Crystal; Symmetry; System; experiment; Method; Remark; Result
KBiSe2; R-3m; on the r2SCAN+rVV10 structure; band gap 1.09 eV (powder, diffuse reflectance); HISS; -; calculated E_gap 1.97 eV
H4B2O4; #14; -; -; PBE; it relaxed far from the starting structure; calculated E_gap 4.81 eV
rhombohedral BiI3; R-3; on the r2SCAN+rVV10 structure; smallest direct gap 1.96 eV (single crystal, spectroscopic ellipsometry); G₀W₀@r²SCAN, plus r²SCAN's shift by spin-orbit coupling; -; calculated smallest direct band-gap energy Eg,dir 2.41 eV
PbVO3Cl; #62; -; a = 10.022, b = 5.288, c = 7.171 Å (single crystal, 153 K, single-crystal X-ray diffraction, on the paper's own axes); revPBE; it relaxed far from the starting structure; "unit-cell edge length a 12.235 Å; lattice parameter b 5.350 Å; length of lattice vector c 8.358 Å"
Tl2Hg3S4; #15; r2SCAN+rVV10 optimized structure; optical gap 2.05 eV (at an unstated temperature); G₀W₀@r²SCAN; -; calculated E_gap 2.48 eV
Cs2In2(Te4O10)(TeO3)2; #2; -; -; r²SCAN0; -; "unit-cell edge length a 5.808 Å; lattice parameter b 7.824 Å; length of lattice vector c 11.295 Å; lattice angle α 79.08 degrees; crystallographic angle β 89.51 degrees; angle between the a and b axes 70.55 degrees"
CaMn2O4; Pbcm; -; a = 3.159, b = 9.996, c = 9.678 Å (300 K, diffraction, on the paper's own axes); r2SCAN; -; "unit-cell edge length a 3.164 Å; lattice parameter b 9.946 Å; length of lattice vector c 9.672 Å"
K2Mo3O10; C2/c; -; -; B3LYP; -; calculated E_gap 5.25 eV
monazite-type SrCrO4; -; geometry optimized with r2SCAN; band gap 2.44 eV; HSE06; -; calculated E_gap 4.28 eV
A15 V3Si; #223; -; formation enthalpy -186 kJ/mol; PET-OMat (a learned potential that was trained on PBE), at its own relaxed structure and not DFT's; -; formation energy per atom -0.47 eV atom⁻¹
tetragonal FeTe; #129; -; FeTe (P63/mmc): volume 17.67 Å³/atom (diffraction); PBE0; -; V/N 30.2 Å³ per atom
Cs2AgVS4; Fddd; -; volume 30.87 Å³/atom (diffraction); rVV10; -; V/N 30.7 Å³ per atom
B1 LaTe; -; -; bulk modulus 60.6 GPa; PBE; -; bulk modulus B 55 GPa
2H-MoSe2; -; crystal structure from r2SCAN with D4 dispersion; electronic permittivity 17.1 (2H, in the basal plane, infrared reflectivity); r2SCAN; -; high-frequency dielectric constant 12.9
tetragonal NaBH4; #137; -; a = 4.332, c = 5.869 Å (10 K, neutron powder diffraction); optB88-vdW; -; "unit-cell edge length a 4.295 Å; length of lattice vector c 5.807 Å"
Ba2GdNbO6; I4/m; -; -; HSE06+D3; -; calculated smallest direct band-gap energy Eg,dir 4.68 eV
zinc-blende CuCl; #216; -; zone-centre TO phonon 181 cm⁻¹ (single crystal); BEEF-vdW; -; frequency of the q = 0 transverse optical mode 109 cm-1
BaZnP2O7; #2; -; -; PBE+D3; -; calculated smallest direct band-gap energy Eg,dir 4.51 eV
B2 MgAg; -; -; volume 16.85 Å³/atom (diffraction); revPBE; -; V/N 19.1 Å³ per atom
MgTe2O5; #60; -; volume 14.44 Å³/atom (295 K, diffraction); revPBE; -; V/N 15.8 Å³ per atom
CsDyZnTe3; #63; -; a = 4.384, b = 16.709, c = 11.619 Å (153 K, diffraction, on the paper's own axes); BEEF-vdW; -; "unit-cell edge length a 4.470 Å; lattice parameter b 17.388 Å; length of lattice vector c 11.803 Å"
lacunar spinel GaNb4S8; -; -; band gap 0.13 eV (cubic lacunar spinel, single crystal, 300 K, infrared reflectivity); LAK; -; calculated E_gap 0.42 eV
Ba5(BO3)3F; #62; -; optical gap 5.3 eV (orthorhombic, Sr5(BO3)3F type, single crystal, 300 K, optical absorption); revTPSS; -; calculated E_gap 4.34 eV
NdB6; Pm-3m; -; a = 4.12 Å (CaB6 type (D2_1)); r2SCAN; -; unit-cell edge length a 4.129 Å
shandite Co3Sn2S2; -; -; -; OFR2; -; "longitudinal sound speed 5.24 km s⁻¹; transverse sound velocity 2.92 km s⁻¹; Debye temperature (ΘD) 390 K"
spinel Sn3N4; -; -; band gap 1.55 eV (γ, spinel); r²SCAN+rVV10; -; calculated E_gap 0.97 eV
zircon-type LuPO4; -; -; shear modulus 73.3 GPa (Hill average of elastic constants measured by Brillouin scattering), Young's modulus 192.1 GPa (Hill average of elastic constants measured by Brillouin scattering), Poisson's ratio 0.31 (Hill average of elastic constants measured by Brillouin scattering), C11 320 GPa (Brillouin scattering), C12 36 GPa (Brillouin scattering), C13 115 GPa (Brillouin scattering); BEEF-vdW; -; "isotropic modulus of rigidity 65.8 GPa; tensile modulus (isotropic) 170 GPa; ν (polycrystalline) 0.289; C11 245 GPa; C12 23.8 GPa; C13 90.9 GPa"
monoclinic MoO2; P21/c; -; formation enthalpy -140 kcal/mol; HSEsol; -; formation energy per atom -1.99 eV atom⁻¹
cristobalite-like BPO4; -; -; volume 10.38 Å³/atom (diffraction); r²SCANh; -; V/N 10.4 Å³ per atom
nickelphosphide (Ni3P); -; -; -; r2SCAN; -; cohesive energy 4.76 eV atom⁻¹
OsSe2; Pa-3; -; formation enthalpy -136 kJ/mol (powder, 298 K, torsion effusion decomposition pressures); RPBE; -; formation energy per atom -0.05 eV atom⁻¹
Li2SiO3; #36; -; formation enthalpy -1648.1 kJ/mol (298 K); RPBE; -; formation energy per atom -2.40 eV atom⁻¹